PET-MAD-S 1.6+D3(BJ) (machine-learned potential) gives B<sub>6</sub>O (R-3m, rhombohedral) (+1.6% [1-100] uniaxial strain) an energy relative to the unstrained cell of 3.018 meV/atom and a uniaxial stress, positive in tension of 8.179 GPa. WC gives HfPtSi<sub>2</sub> (Pmn2<sub>1</sub>, orthorhombic) a calculated band gap of 0.0 eV. DFT-PBE gives In<sub>2</sub>AlAsSb<sub>2</sub> (Imm2, orthorhombic) (pressurized to 3 GPa) a volume of 30 Å³/atom. DFT (LDA) gives ordered Si<sub>0.5</sub>Ge<sub>0.5</sub> (I-4m2, tetragonal) a volume of 16 Å³/atom. SevenNet-0 (machine-learned potential) predicts that ordered ZnS<sub>0.5</sub>Se<sub>0.5</sub> (R3m, rhombohedral) (+1.6% [0001] uniaxial strain) has a volume of 22 Å³/atom. DFT-PBEsol predicts that MgSO<sub>4</sub> (Cmcm, orthorhombic) (-0.75% [010] uniaxial strain) has an energy relative to the unstrained cell of 0.337 meV/atom and a uniaxial stress, positive in tension of -0.893 GPa. rVV10 gives PVO4 (Cmmm) (+2.4% biaxial strain in the (001) plane) a density of states within about 0.4 eV of the Fermi level of 0.341 states/eV per atom and a largest spin moment on one atom of 1.300 μB. Experiment gives unstrained PVO4 (Cmcm) an ordered moment of 0.8 μB (for V, 2 K, neutron powder diffraction). DFT (LDA) predicts that ordered Ta<sub>0.8</sub>Nb<sub>0.2</sub>C (R-3m, rhombohedral) (ε<sub>biax</sub> = +1% in the (0001) plane) has a volume of 11 Å³/atom. SevenNet-l3i5 (machine-learned potential) gives CuGaO<sub>2</sub> (P3m1, trigonal) an elastic constant C44 of 15.20 GPa, a Poisson's ratio (Hill average) of 0.410, a longitudinal speed of sound in a polycrystal of 5.064 km/s, a transverse speed of sound in a polycrystal of 1.974 km/s and an elastic Debye temperature of 288.6 K. PET-OMat-S (machine-learned potential) gives YCuZn (Imm2) (remark: without LO-TO splitting) a highest zone-center phonon of 194 cm-1. DFT-PBE gives NbWGeSi<sub>3</sub> (Amm2, orthorhombic) a density of states within about 0.2 eV of the Fermi level of 0.267 states/eV per atom. DFT-r2SCAN predicts that Mn<sub>3</sub>Co<sub>2</sub>NiSi<sub>6</sub> (Cmmm, orthorhombic) has a density of states within about 0.4 eV of the Fermi level of 0.395 states/eV per atom, a spin polarisation near the Fermi level of 1.53 % and a largest spin moment on one atom of 2.039 μB. DFT-PBEsol gives Ba<sub>2</sub>FeNbO<sub>6</sub> (I4/mmm, tetragonal) a volume of 13 Å³/atom. PET-OMat-S (machine-learned potential) gives Ag<sub>8</sub>Cu<sub>7</sub>Al (P3m1, trigonal) (+1.5% [11-20] uniaxial strain) a volume of 15 Å³/atom. LDA+SOC predicts that a nanosheet of TiSnSe<sub>4</sub> (strained -1% along both in-plane axes) has a density of states within about 0.2 eV of the Fermi level of 0.212 states/eV per atom. DFT-r2SCAN gives NaBaBi (P-62m, hexagonal) (ε<sub>biax</sub> = +1.5% in the (0001) plane) a calculated smallest direct gap of 0.752 eV. DFT-PBEsol gives layered LiRhO<sub>2</sub> (R-3m, rhombohedral) a calculated smallest direct gap of 1.425 eV. DFT-PBEsol predicts that SnSi<sub>5</sub> (Imm2, orthorhombic) (ε<sub>biax</sub> = -1% in the (001) plane) has a lowest optical phonon at the zone centre (negative if imaginary) of 80.97 cm⁻¹. HSE06@PBE gives Ca<sub>2</sub>Pb (Fm-3m, cubic) a calculated smallest direct gap of 1.313 eV. Experiment gives Ca2Pb (Pnma) a band gap of 0.46 eV (temperature dependence of resistivity). DFT-PBEsol gives Sb2GaP2As (P3m1) a formation energy of 0.1 eV/atom. DFT-PBEsol predicts that TiSi<sub>2</sub> (Fm-3m, cubic) has a formation energy of 0.1 eV/atom. As measured, TiSi2 (Fddd) has a formation enthalpy of -160 kJ/mol (mass spectrometry). DFT-PBE gives TaNbAsP (P3m1) a density of states within about 0.2 eV of the Fermi level of 0.193 states/eV per atom. DFT-PBEsol gives Tl<sub>6</sub>Sb<sub>5</sub>Bi (P-4m2, tetragonal) (remark: doubtful: it includes the strain energy of another functional's geometry) a formation energy of 0.2 eV/atom. HSE06@PBE predicts that Li<sub>2</sub>CdZnF<sub>6</sub> (R3, rhombohedral) (+1.6% [11-20] uniaxial strain) has a calculated smallest direct gap of 6.262 eV. SevenNet-0 (machine-learned potential) predicts that Ba<sub>3</sub>ZrTi<sub>2</sub>O<sub>9</sub> (Pmm2, orthorhombic) has a volume of 14 Å³/atom. MACE-MPA-0 (machine-learned potential) predicts that Cu2OSe (P-6m2) has a volume of 16 Å³/atom. DFT-r2SCAN gives antiperovskite Na<sub>3</sub>OCl (ε<sub>biax</sub> = -2% in the (001) plane) (remark: without LO-TO splitting) a highest zone-center phonon of 472 cm-1. DFT-HSE06 predicts that a nanosheet of Bi<sub>2</sub>S<sub>3</sub> (strained -2% along both in-plane axes) has an electron affinity of 4.0 eV. DFT (LDA) gives CoSi (Pnma) a density of 6.518 g/cm³, a mean distance to the nearest neighbour of 2.241 Å, a lattice constant a of 5.236 Å, a lattice constant b of 2.869 Å, a lattice constant c of 5.904 Å and a mean distance from the Co site to its 10 nearest neighbours of 2.459 Å. In the lab, CoSi (cubic, P213) shows a density of 6.6 g/cm³. EAM (force field) predicts that CoPtNi<sub>6</sub> (P4/mmm, tetragonal) has a bulk modulus of 194 GPa. DFT-PBE gives Ba<sub>2</sub>ZnCoP<sub>3</sub> (C2/m, monoclinic) a magnetic moment of 0.0 μB/atom. MACE-MPA-0+D3(BJ) (machine-learned potential) predicts that ordered Ta<sub>0.25</sub>Nb<sub>0.75</sub>Sb (Fdd2, orthorhombic) has a bulk modulus of 167 GPa.